Calculated properties

Nb$_{11}$Mo (Immm) by HSE12s => average volume per atom 18 Å³/atom
AgCuInGaSe$_4$ (I$\bar{4}$), ε$_{biax}$ = +2% in the (100) plane by DFT-r2SCAN => average volume per atom 25 Å³/atom
elemental bismuth-V by SCAN => average volume per atom 30 Å³/atom; vs expt.: Bi (R-3m): volume 35.07 Å³/atom (78 K, diffraction)
GeSiC (Ima2), pressurized to 3 GPa by SOGGA => average volume per atom 13 Å³/atom
ReCo$_2$Si (Fm$\bar{3}$m) by SevenNet-0 (machine-learned potential) => average volume per atom 12 Å³/atom
YbCo$_2$Ga$_2$ (I4/mmm), ε$_{biax}$ = -2% in the (001) plane by MACE-MPA-0 (machine-learned potential) => average volume per atom 16 Å³/atom
InPd$_6$Te (P4/mmm), +1% strain applied along the [110] axis by optB88-vdW => average volume per atom 17 Å³/atom
Cs$_3$SO$_4$Br (P$\bar{4}$3m) by SevenNet-l3i5 (machine-learned potential) => average volume per atom 29 Å³/atom
alpha-uranium disilicide by DFT-PBEsol => average volume per atom 17 Å³/atom; vs expt.: volume 18.14 Å³/atom (diffraction)
ZnLi$_2$SiTe$_4$ (I$\bar{4}$2m) by PET-OMat-S (machine-learned potential) => average volume per atom 29 Å³/atom
hcp aluminium by DFT-r2SCAN => average volume per atom 16 Å³/atom; vs expt.: Al (Fm-3m): volume 16.60 Å³/atom (diffraction)
MoCo$_4$Pt (F$\bar{4}$3m), ε$_{biax}$ = +2% in the (001) plane by DFT-PBEsol => average volume per atom 12 Å³/atom
V$_6$AgSe$_8$ (R$\bar{3}$) by DFT-r2SCAN => average volume per atom 19 Å³/atom
MgLaNi$_2$Sn$_2$ (P$\bar{3}$m1) by MACE-MPA-0 (machine-learned potential) => average volume per atom 21 Å³/atom
WCu$_4$ (R$\bar{3}$m) by DFT-r2SCAN => average volume per atom 13 Å³/atom
MgRh$_6$Pd (C2/m) by PET-OMat-S (machine-learned potential) => average volume per atom 14 Å³/atom
TiAgNiGa (F$\bar{4}$3m) by DFT-r2SCAN => average volume per atom 14 Å³/atom
Ti4GaC3 (P63/mmc), -2% biaxial strain in the (0001) plane by DFT-PBEsol => average volume per atom 11 Å³/atom
Cs$_2$MoI$_6$ (P$\bar{3}$m1) by SevenNet-0 (machine-learned potential) => average volume per atom 48 Å³/atom
ordered AlP$_{0.2}$As$_{0.6}$Sb$_{0.2}$ (Imm2) by GFN1-xTB (tight binding) => average volume per atom 22 Å³/atom
ZrPt$_2$S$_6$ (C2/m), -0.5% strain applied along the [010] axis by r2SCAN+D3(BJ) => average volume per atom 20 Å³/atom
TaNbO$_5$ (Immm) by MACE-MPA-0 (machine-learned potential) => average volume per atom 14 Å³/atom
C$_4$H$_{10}$O (P1), pressurized to 6 GPa by vdW-DF3-opt1 => average volume per atom 6 Å³/atom; vs expt.: C4H10O (P1) at ambient pressure: volume 7.99 Å³/atom (110 K, diffraction)
Cr$_2$PdTe$_6$ (P$\bar{3}$1m), +1% strain applied along the [11$\bar{2}$0] axis by r2SCAN+rVV10 => average volume per atom 26 Å³/atom
ordered Hf$_{0.8}$Ti$_{0.2}$SSe (P3m1) by r2SCAN+D3(BJ) => average volume per atom 23 Å³/atom
CsHgZn$_3$As$_3$ (Pmm2) by OFR2 => average volume per atom 24 Å³/atom
Pb$_3$ZrTiSnO$_9$ (Cm), ε$_{biax}$ = -1.5% in the (010) plane by DFT-PBEsol => average volume per atom 13 Å³/atom
VNi$_7$Ge$_2$ (I4/mmm) by AM05 => average volume per atom 12 Å³/atom
Zr$_3$B$_2$ (P4/mbm) by DFT-PBEsol => average volume per atom 15 Å³/atom
RhZn$_2$Ga (P2$_1$/m), ε$_{biax}$ = +1% in the (001) plane by PET-MAD-S 1.6 (machine-learned potential) => average volume per atom 14 Å³/atom
ordered As$_2$S$_{0.5}$Se$_{2.5}$ (C2/m) by DFT-PBEsol => average volume per atom 23 Å³/atom
Nb$_3$MoN$_4$ (P$\bar{6}$m2) by DFT-PBEsol => average volume per atom 10 Å³/atom